Calculated properties

In the lab, unstrained ZnSe (wurtzite, P63mc) shows a band gap of 2.8 eV (0 K, direct). With HSEsol, we obtain for wurtzite ZnSe (P63mc) (+3% uniaxial strain along [1-100], other dimensions held) a calculated smallest direct gap of 2.150 eV.

Calculations on AlB₄P₅ (R3m) with PBEsol+D4 yield a calculated band gap of 0.00 eV.

With r²SCAN, we obtain for Ca₃AlAsO₃ (P6₃/mmc) a volume of 19.6 Å³ per atom.

With r2SCAN+SOC, we obtain for Zr₂MoSe₃Te₃ (P3m1) a density of states within about 0.2 eV of the Fermi level of 0.325 states/eV per atom.

Measurements on Zn (P63/mmc) find a plasma energy of 10.01 eV. With optB88-vdW, we obtain for fcc zinc a density of states within about 0.2 eV of the Fermi level of 0.321 states/eV per atom, a Drude plasma energy (mean over directions) of 12.21 eV and a resistivity times mean free path, ρλ (mean over directions) of 5.523 10⁻¹⁶ Ω m².

With GGA-PBEsol, we obtain for Rh₂CdPb₃ (Fmmm) a lowest optical phonon at the zone centre (negative if imaginary) of -50.60 cm⁻¹.

With HSE, we obtain for Ti₄InSiN₂ (P-6m2) a volume of 13.1 Å³ per atom.

In experiments on ZnTe (F-43m), the electronic permittivity is 7.28. In experiments on ZnTe (cubic, F-43m), the refractive index is 2.719 (at 2000 nm). With r²SCAN, we obtain for ZnTe (zinc telluride) (I4/m) a lowest optical phonon at the zone centre (negative if imaginary) of 33.61 cm⁻¹, a mean electronic relative permittivity of 6.557 and a long-wavelength refractive index (mean over directions) of 2.561.

In the lab, KAgSe (P4/nmm) shows a volume of 25.84 Å³/atom (diffraction). Calculations on KAgSe (P6₃/mmc) with PET-MAD-S 1.6 (machine-learned potential) yield a volume of 27.5 Å³ per atom.

With r²SCAN, we obtain for YMn2GeSi (I4mm) a calculated band gap of 0.00 eV.

Calculations on BaCaZr₂O₆ (Imm2) with r²SCAN yield a density of 5.415 g/cm³, a mean distance to the nearest neighbour of 2.175 Å, a lattice constant a of 5.873 Å, a lattice constant b of 8.176 Å, a lattice constant c of 5.823 Å and a mean distance from the Ca site to its 5 nearest neighbours of 2.462 Å.

Calculations on Rb₂CsNbS₄ (I-42m) with GGA-PBEsol yield an energy of formation of -1.17 eV per atom.

Calculations on RbNiSbF6 (P3) with CHGNet 0.3.0 (machine-learned potential) yield a shear modulus (Hill average) of 7.22 GPa, a Young's modulus (Hill average) of 18.96 GPa, an elastic constant C11 of 42.33 GPa, an elastic constant C12 of 22.44 GPa, an elastic constant C13 of 10.20 GPa and an elastic constant C33 of 13.94 GPa.

With r²SCAN, we obtain for ordered Cd₀.₅Zn₀.₅Sc (P4/mmm) a calculated band gap of 0.00 eV.

Calculations on Ta10CoIr (C2/m) with PET-OMat-S (machine-learned potential) yield a transverse speed of sound in a polycrystal of 2.087 km/s and an elastic Debye temperature of 270.2 K.

Calculations on Pb₂MgCrO₆ (I4/m) with r²SCAN yield an energy of formation of -1.73 eV per atom.

Calculations on CdTa₂O₆ (cadmium metatantalate) (C2/m) with RS-DDH yield a calculated smallest direct gap of 6.098 eV.

With r²SCAN, we obtain for Al₄GaP₃Se₃ (Pmm2) a lattice constant a of 3.864 Å, a lattice constant b of 11.58 Å, a lattice constant c of 5.523 Å, a density of 3.409 g/cm³ and a mean distance to the nearest neighbour of 2.362 Å.

Experimentally, BaZrN2 (P4/nmm) at ambient pressure has a band gap of 1.97 eV (polycrystal, optical absorption edge). With HSE, we obtain for BaZrN₂ (P4/nmm) (under an applied pressure of 16 GPa) a calculated band gap of 1.87 eV.

Experimentally, InSe (phase not stated) has a band gap of 1.2 eV. Calculations on monoclinic InSe (C2/m) with optB86b-vdW yield a calculated band gap of 0.58 eV.

With PET-MAD-S 1.6 (machine-learned potential), we obtain for CsRbHgF₆ (P3m1) a lowest optical phonon at the zone centre (negative if imaginary) of 64.87 cm⁻¹.

When PtS2 (P-3m1) is measured, the volume is 18.26 Å³/atom (diffraction). With MACE-MPA-0+D3(BJ) (machine-learned potential), we obtain for PtS2 (R-3m) a volume of 18.4 Å³ per atom.

With HSE12, we obtain for ZrGe (zirconium monogermanide) (Cmcm) (-3% (001) biaxial strain) a volume of 17.9 Å³ per atom.

Calculations on HfTa2NbC4 (P4/mmm) with GGA-PBEsol yield a bulk modulus of 312 GPa.